DFT results

vdW-DF run on LiPtIn2 [Fm-3m] finished: volume per atom = 19 Å³/atom
DFT (PBEsol) run on Ti₂SiGeO₈ [Imm2, #44], biaxial ε∥ = -3%, (001) plane finished: volume per atom = 9 Å³/atom
PET-OMat-S (machine-learned potential) run on antiperovskite Sc3AlC [Pm-3m] finished: volume per atom = 18 Å³/atom
DFT (PBEsol) run on cubic germanium monosulfide [Fm-3m, #225], pressure: 2.5 GPa finished: volume per atom = 18 Å³/atom; vs lab value: GeS (Pnma) at ambient pressure: volume = 20.48 Å³/atom (diffraction)